Simulation summary

[rVV10] C14H14N4O4 in P-1, at p = 2 GPa: volume = 8.4 Å³/atom; vs measured: C14H14N4O4 (P-1) at ambient pressure: volume 9.93 Å³/atom (298 K, diffraction)